Computed values

1. demicheleite-(Cl) (bismuth thiochloride): DD-RSH-CAM with spin-orbit coupling calculated band gap 2.2 eV; vs measured: band gap = 1.89 eV (experimental value quoted from Springer Materials)